At the PET-MAD-S 1.6 (machine-learned potential) level, Ba₃Sr₅Pb₁₆ (Pm, no. 6) shows a shear modulus (VRH average) of 12.57 GPa, a VRH Young's modulus of 32.47 GPa, a Poisson's ratio (Voigt–Reuss–Hill average) of 0.291, a polycrystalline longitudinal sound velocity of 2.291 km/s, a S-wave velocity of the polycrystalline material of 1.243 km/s and a θD from the mean sound velocity of 125.7 K. According to PET-OMat-S (machine-learned potential), TaV₂Ru (F4̄3m, no. 216) has a minimum optical phonon frequency ω_min at the Γ point (imaginary modes negative) of 195.4 cm^-1. At the DFT (r2SCAN) level, In2Ga3P3As2 (R3m) (+1% biaxial strain in the (11-20) plane) shows a computed minimum direct band gap of 0.420 eV. According to WC, Ba₃STe₂ (P3̄m1, no. 164) has an effective mass of electrons of 0.40 m0. At the MACE-MPA-0 (machine-learned potential) level, LaMnSi3 (Fmm2) shows an atomic volume of 17.8 Å³/atom. According to optB86b-vdW, K₂ZnSnBi₂ (P3m1, no. 156) has a formation energy from the elements of -0.24 eV atom⁻¹. According to HSE06+BSE, cubic calcium hexafluorozirconate has an exciton binding energy (lowest direct state) of 3.711 eV, an E_opt (first bright exciton) of 6.316 eV and a n_BSE(589 nm) of 1.466. According to hybrid DFT (HSE06), TaMo2Ga (P4/mmm) (remark: without LO-TO splitting) has a highest-frequency Γ mode without LO–TO splitting of 242 cm^-1. At the vdW-DF-C09 level, Ba₂MgCd₃Ge₄ (C222, no. 21) shows a computed bandgap energy of 0.00 eV. According to MACE-MPA-0+D3(BJ) (machine-learned potential), arsenic sulfoiodide (AsSI) (P2₁/m, no. 11) (remark: doubtful: the cell is unstable against strain in DFT) has a shear modulus (VRH average) of 8.28 GPa, a VRH Young's modulus of 22.36 GPa and a Poisson's ratio (Voigt–Reuss–Hill average) of 0.350. According to DD-PBE0, monoclinic HfO2 (P21/c) (-1% biaxial strain in the (010) plane) has a computed minimum direct band gap of 6.106 eV. As measured, unstrained HfO2 (monoclinic, P21/c) has a smallest direct gap of 5.61 eV (powder, 300 K, diffuse reflectance). According to DFT (LDA), IrCu₈ (I4/mmm, no. 139) has a density of electronic states g(E) within roughly 0.2 eV on either side of the Fermi level of 0.457 states/eV per atom. According to DFT (LDA), Hf₃FeRh₂ (P4/mmm, no. 123) (remark: doubtful: it includes the strain energy of another functional's geometry) has a formation energy from the elements of -0.67 eV atom⁻¹. According to sX-LDA, LiCuGa₂Se₄ (I4̄2m, no. 121) (at the lattice parameters of LiCuAl₂Se₄) has a computed bandgap energy of 1.77 eV. At the MACE-MPA-0 (machine-learned potential) level, PtSi2 (Pnnm) shows a minimum optical phonon frequency ω_min at the Γ point (imaginary modes negative) of 94.93 cm^-1. At the DFT (r2SCAN) level, hexagonal molybdenum disilicide (biaxially strained by -2.4% in the (101̄0) plane) (remark: without LO-TO splitting) shows a highest-frequency Γ mode without LO–TO splitting of 457 cm^-1. In the lab, unstrained MoSi2 (I4/mmm) shows a highest zone-centre phonon of 440 cm⁻¹ (Raman scattering). According to r2SCAN+D3(BJ), Sn₂S₃Te (P3̄m1, no. 164) has a computed minimum direct band gap of 0.837 eV. At the DFT (r2SCAN) level, K₄ZnSb₂ (R3̄m, no. 166) (biaxially strained by -1% in the (101̄0) plane) shows an atomic volume of 42.2 Å³/atom. According to DFT (r2SCAN), Ca3Mg3Ag5Au (Cm) has an atomic volume of 22.7 Å³/atom. According to N12, Sc2Au3In2 (R-3m) has a formation energy from the elements of -0.43 eV atom⁻¹. At the HSE12s+SOC level, W₃Cu₂ (I4/mmm, no. 139) shows an atomic volume of 14.4 Å³/atom. At the r2SCAN+rVV10 level, W₃MoSe₂Te₆ (P3m1, no. 156) (+2.4% strain along the [11̄00] axis, no transverse cell relaxation) shows a nearest-neighbor distance averaged over all atoms of 2.679 Å, a shortest center-to-vertex distance in the W coordination polyhedron of 2.576 Å and a distance from W to its farthest first-shell neighbor of 2.729 Å. At the r2SCAN+rVV10 level, Ba₂Cu₂Cd₂S₅ (C2/m, no. 12) shows a harmonic average of the effective mass of holes over crystal directions of 0.737 m0. According to HSE12s, TaW₃Si₈ (Pmmm, no. 47) has an atomic volume of 13.5 Å³/atom.